half-Heusler MgPtSb in #216, -1% biaxial strain in the (110) plane by DFT (r2SCAN) -> ρ 9.190 g/cm3, mean NN distance 2.706 Å, minimum first-shell distance around Sb 2.708 Å, longest Sb–neighbour distance in the first coordination sphere 2.723 Å, ε_zz (z normal to the (110) plane) 0.938 %
Pt1 Rh1 in #221 by DFT (r2SCAN) -> ρ 16.72 g/cm3, mean NN distance 2.679 Å, a 3.093 Å, average nearest-neighbor distance at the 8-coordinate Pt site 2.679 Å
La1 Mn2 Si2 in #139 by DFT (PBEsol) -> ρ 6.149 g/cm3, mean NN distance 2.505 Å, a 3.961 Å, lattice constant c 10.50 Å, average nearest-neighbor distance at the 16-coordinate La site 3.199 Å [experimental value: a = 4.108, c = 10.685 Å (diffraction)]
Ba1 Pb1 Se2 in #166 by DFT (r2SCAN) -> ρ 6.316 g/cm3, mean NN distance 3.181 Å, a 4.545 Å, lattice constant c 22.16 Å, average nearest-neighbor distance at the 6-coordinate Ba site 3.267 Å
RbNaTeCl6 in P312 by DFT (r2SCAN) -> ρ 2.471 g/cm3, mean NN distance 2.669 Å, a 7.003 Å, lattice constant c 7.101 Å, average nearest-neighbor distance at the 2-coordinate Cl site 2.675 Å
As2 In1 P2 Sb3 in #8 by DFT (PBEsol) -> ρ 5.457 g/cm3, mean NN distance 2.615 Å, a 16.34 Å, unit-cell edge length b 3.959 Å, lattice constant c 6.641 Å, β angle of the conventional unit cell 101.5 °
Ir1 La2 Ni1 in #160 by r2SCAN+D3(BJ) -> ρ 8.056 g/cm3, mean NN distance 2.729 Å, a 4.153 Å, lattice constant c 21.89 Å, average nearest-neighbor distance at the 6-coordinate La site 3.061 Å
BiSbAlS4Cl in Cm by r2SCAN+D3(BJ) -> ρ 4.868 g/cm3, mean NN distance 2.527 Å, a 12.01 Å, unit-cell edge length b 3.717 Å, lattice constant c 9.003 Å, β angle of the conventional unit cell 117.7 °